Computed values

Task: estimate the DFT-LDA result for Al2GaO6Sc [R3] (-2% equibiaxial strain in (0001)).
Answer: calculated Eg 4.88 eV

Q: What does LAK give for FeCoNi2 [C2/m]?
A: The net spin moment is 1.50 μ_B/atom.

Q: What does rVV10 give for Mo3Se8W [P-6m2]?
A: The atomic volume is 21.3 A^3/atom.

Task: estimate the PBE+D3(BJ) result for Hf2NbS8Zr [P-3m1].
Answer: E_form -1.54 eV per atom

Task: estimate the SevenNet-l3i5+D3(BJ) (machine-learned potential) result for Al2LiNaO4 [C2/m] (+3.6% [001]/[010] shear strain).
Answer: minimum optical phonon frequency ω_min at the Γ point (imaginary modes negative) 203.5 cm⁻¹

Q: What does MACE-MPA-0 (machine-learned potential) give for AlInMgO4 [R3m]?
A: The C44 is 72.91 GPa, the ν_VRH is 0.311, the polycrystalline longitudinal sound velocity is 7.163 km/s, the transverse acoustic velocity vT in polycrystalline form is 3.753 km/s and the Debye temperature (elastic) is 553.0 K.

Q: What does PET-OMat-S (machine-learned potential) give for Ti2GaSeS2 [C2]?
A: The E_form is -0.80 eV per atom.

Q: What does PBE+D3(BJ) give for rhombohedral molybdenum(IV) sulfide?
A: The electron effective mass is 0.62 m₀.
When MoS2 (P63/mmc) is measured, the electron mass is 0.85 m_e (approximate, electron-doped surface layer, density of order 1e13 cm-2, ARPES).

Q: What does DFT (PBE) give for elemental bismuth (Bi) [Pmma] (initial symmetry P2/m) (remark: doubtful: it includes the strain energy of another functional's geometry)?
A: The total-energy difference E − E_Pmma is -0.030 meV/atom.

Task: estimate the DFT-LDA result for As3GaSb2 [P3m1].
Answer: E_form 0.10 eV per atom

Q: What does MACE-MPA-0 (machine-learned potential) give for CdSnO3 [Cm]?
A: The minimum optical phonon frequency ω_min at the Γ point (imaginary modes negative) is 39.26 cm⁻¹.

Task: estimate the PBEsol+D3(BJ) result for LiNa3S4 [P3m1] (under biaxial strain of +2% in the (0001) plane, other dimensions fixed).
Answer: E_strain 4.443 meV/atom and mean in-plane normal stress in the tension-positive convention 1.700 GPa

Task: estimate the DFT (PBE) result for chalcopyrite AISe.
Answer: atomic volume 28.8 A^3/atom
As measured, it has a volume of 27.00 Å³/atom (diffraction).

Q: What does PET-MAD-S 1.6 (machine-learned potential) give for Ge4SSe3 [Pmmm]?
A: The minimum optical phonon frequency ω_min at the Γ point (imaginary modes negative) is -148.6 cm⁻¹.

Q: What does DFT (PBEsol) give for Cd5HgSe6 [P-3m1] (at 0.5 GPa)?
A: The relative change in volume ΔV/V0 is -0.680 %.

Q: What does DFT (PBE) give for NaLi2CuTiSe4 [P-42m] (at 1 GPa)?
A: The atomic volume is 24.4 A^3/atom.

Task: estimate the PBE0 result for selenium disulphide (SeS2) [C2] (-2% equibiaxial strain in (010)).
Answer: calculated Eg 2.74 eV

Task: estimate the MACE-MPA-0 (machine-learned potential) result for Mn3O8V [Pmmm] (+1.5% equibiaxial strain in (010)).
Answer: atomic volume 10.3 A^3/atom

Task: estimate the r2SCAN meta-GGA result for a sheet of HfSnS2Se2.
Answer: work function 6.16 eV

Q: What does PET-OMAD-S (machine-learned potential) give for Ca3CdO4 [Cmmm] (-0.5% uniaxial strain along [100])?
A: The atomic volume is 13.3 A^3/atom.

Task: estimate the MACE-MPA-0 (machine-learned potential) result for cubic perovskite KNiF3 [Pm-3m] (+0.75% biaxial strain in the (001) plane) (remark: not the ground state).
Answer: atomic volume 13.6 A^3/atom

Q: What does DFT (PBE) give for Li2NbO6Ta [R3]?
A: The atomic volume is 10.8 A^3/atom.

Q: What does PBE+D3 give for Ga2NP [Ima2] (C2 site ordering) (remark: doubtful: it includes the strain energy of another functional's geometry)?
A: The E_form is -0.25 eV per atom.

Q: What does PET-OMAD-S (machine-learned potential) give for zinc metasilicate (ZnSiO3) [Ibam] (-1.5% equibiaxial strain in (001))?
A: The atomic volume is 13.5 A^3/atom.
As measured, unstrained ZnSiO3 (C2/c) has a volume of 11.05 Å³/atom (diffraction).

Q: What does rev-vdW-DF2 give for a 2D sheet of Mo3O12W (uniaxial ΔL/L0 = +1% along the in-plane direction orthogonal to a shortest lattice vector) (remark: doubtful)?
A: The work function is 8.20 eV.

Q: What does PET-OMAD-S (machine-learned potential) give for AsCa3Sb [Pmm2] (+2% equibiaxial strain in (001))?
A: The E_strain is 5.439 meV/atom and the mean in-plane normal stress in the tension-positive convention is 1.215 GPa.

Q: What does PET-OMat-S (machine-learned potential) give for Co3Fe2Ni3 [Fmmm]?
A: The minimum optical phonon frequency ω_min at the Γ point (imaginary modes negative) is 110.7 cm⁻¹.

Task: estimate the HSE06@PBE result for Al2GaN3 [Cm] (under uniaxial strain of -3.6% in the [100] direction).
Answer: calculated min. direct gap 4.483 eV
As measured, Al2GaN3 (alloy, P63mc) has a band gap of 4.87 eV (film, optical transmittance and reflectance).

Task: estimate the GW (G₀W₀@PBE) result for aluminium oxide (Al2O3) [R-3] (-1.5% equibiaxial strain in (0001)).
Answer: calculated min. direct gap 8.669 eV
In experiments on unstrained Al2O3 (α (sapphire), R-3c), the band gap is 8.8 eV.

Task: estimate the PBE0@PBE result for C2PbSi [R3m] (-2% equibiaxial strain in (0001)).
Answer: calculated min. direct gap 1.982 eV

Task: estimate the optB88-vdW result for Ru2WVO8 [Cmmm].
Answer: average DOS within approximately ±0.4 eV of the Fermi level 0.601 states/eV per atom

Q: What does DFT-LDA give for boron nitride (BN) [Fmm2] (remark: doubtful: it includes the strain energy of another functional's geometry)?
A: The E_form is -1.54 eV per atom.
As measured, BN (phase not stated) has a formation enthalpy of -254.1 kJ/mol (298 K).